First-principles data

compound	space group	system	theory	remark	result	experiment
MnAl2VS5	Pm	-	DFT-r2SCAN	-	B0 32 GPa	-
MgVSiO4	Cmcm	-	DFT-HSE06	-	theoretical band gap Eg 2.88 eV	-
Ag2InAlTe4	I-4	-	r²SCAN+rVV10	-	calculated density 5.66 g/cm³; energy relative to competing phases 0 meV atom⁻¹; atomisation energy per atom 3.20 eV atom⁻¹	-
SrMnGeO5	Cmce	-	r²SCAN+U	-	max. atomic moment 2.50 μB; magnetization 0.00 T; energetic preference for ferromagnetism over the lowest-lying alternative ordering -4 meV per magnetic atom	-
LiCoN	Pnma	-	DFT-r2SCAN	-	total magnetic moment per atom 0.00 Bohr magnetons per atom	-
SnV2O5	C2/c	-	r²SCAN+U+rVV10	-	max. atomic moment 1.45 μB; magnetization 0.00 T; energetic preference for ferromagnetism over the lowest-lying alternative ordering -30 meV per magnetic atom	-
MgTe	Pm-3n	compare: structure	DFT (LDA)	-	V_LDA 40.15 Å³/atom; LDA formation energy -0.729 eV atom⁻¹	MgTe (P63mc): volume = 32.42 Å³/atom (diffraction); MgTe (phase not stated): formation enthalpy = -50 kcal/mol (298 K)
Nd2Tb4O8(O2)	Cm	-	DFT-r2SCAN	4f moments left out	total magnetic moment per atom 0.00 Bohr magnetons per atom	-
SrZrNSF	P4/nmm	-	DFT-HSE06	-	theoretical band gap Eg 2.46 eV	-
Cu4Mn3FeIn8O20	Pmm2	-	r²SCAN+U	-	shear modulus G 45 GPa; Young's modulus E 123 GPa	-
Ti3As4	I-43d	-	r²SCAN+rVV10	-	ΔEf -0.72 eV atom⁻¹	-
In4Bi3Sb	P-43m	-	r²SCAN+rVV10	-	theoretical band gap Eg 0.00 eV	-
Ti3Mn3SnGe2	P-62m	-	DFT-r2SCAN	-	ΔEf -0.44 eV atom⁻¹	-
LiMgGe3N5	P2_1/c	without spin polarization	DFT-r2SCAN	-	cell volume per atom 11.3 Å³/atom	-
V2O(PO4)	C2/c	-	PBE0	-	total magnetic moment per atom 0.12 Bohr magnetons per atom	VP0.5O2.5 (alloy, C2/c): saturation moment per atom = 0.0775 μB (2 K, magnetisation)
MgVN2	R-3m	double counting: following, bands: r2scan, kelvin: 600	r²SCAN+DMFT at 600 K	-	share of the density of states projected onto magnetic ions at the poorer gap edge in dynamical mean-field theory (0 if there is no gap or a wide band sets it) 0.00 %	-
matlockite-type SrIF	-	-	r²SCAN+rVV10	-	ΔEf -3.17 eV atom⁻¹	-
Fe3Rh7O15	P6_3/mcm	-	r²SCAN+U, by a search for non-collinear orders	-	net magnetic moment (non-collinear calculation) 0.00 μB per formula unit	-
Mg5(BO3)3F	Pnma	-	DFT-r2SCAN	-	shear modulus G 84 GPa; Young's modulus E 209 GPa	-
Rh4PtZn4Ge	R-3m	-	DFT-r2SCAN	-	ΔEf -0.58 eV atom⁻¹	-
YBiO	P-1	-	r²SCAN+rVV10	-	calculated density 7.97 g/cm³; energy relative to competing phases 40 meV atom⁻¹; atomisation energy per atom 5.70 eV atom⁻¹; density of states at the Fermi level 0.19 per eV per atom	-
FeCo3	Immm	(114) surface	DFT-r2SCAN	-	WF 4.88 eV	-
In2Ge3N4	P-3m1	-	DFT-r2SCAN	-	total magnetic moment per atom 0.00 Bohr magnetons per atom	-
Y2Ga11O4	R-3m	-	DFT-r2SCAN	-	calculated density 5.63 g/cm³; atomisation energy per atom 4.21 eV atom⁻¹; density of states at the Fermi level 0.203 per eV per atom	-
Sr3MnAsF5	P6_3mc	-	r²SCAN+U	-	calculated density 4.38 g/cm³; energy relative to competing phases 74 meV atom⁻¹	-
NaCu2O3	Cmmm	-	r²SCAN+U	-	calculated density 4.64 g/cm³; density of states at the Fermi level 0.133 per eV per atom	-
CaCoNi2	R-3m	double counting: fixed, bands: pbesol, kelvin: 600	PBEsol+DMFT at 600 K with a fixed double counting	-	share of the density of states projected onto magnetic ions at the poorer gap edge in dynamical mean-field theory (0 if there is no gap or a wide band sets it) 0.00 %	-
Sr2LaSi	P2_1/c	-	DFT-r2SCAN	-	total magnetic moment per atom 0.00 Bohr magnetons per atom	-
Sn2VO4F	P2_1/c	-	r²SCAN+rVV10	the magnetic order is undecided	max. atomic moment 1.54 μB; magnetization 0.22 T; absolute spin polarisation at the Fermi level 100 %; energetic preference for ferromagnetism over the lowest-lying alternative ordering 0.0 meV per magnetic atom	-
NiB2O4	C2/c	-	r²SCAN+DMFT at 600 K	-	fraction of states at the poorer edge of the gap from a single magnetic species in dynamical mean-field theory 57 %	-
LiSi2N3	Cc	(31-1) surface	DFT-r2SCAN	-	surface formation energy 2.37 J/m2	-
Zr2IrPtGeSb	Pmm2	-	the RPA on the bulk modulus (on r²SCAN's orbitals)	-	B0 (RPA) 163 GPa	-